DFT results

Sc5TiN6 (C2/m)
functional: revTPSS
atomic volume: 11.0 Å^3/atom

Ag8ScGa7O16 (C2/m)
functional: r2SCANh
atomic volume: 12.1 Å^3/atom

ScPt2Sn (Fm-3m)
functional: r2SCAN meta-GGA
atomic volume: 17.7 Å^3/atom
lab value: volume = 17.28 Å³/atom (diffraction)

ThMnSi2 (Cmcm)
functional: r2SCAN meta-GGA
atomic volume: 18.4 Å^3/atom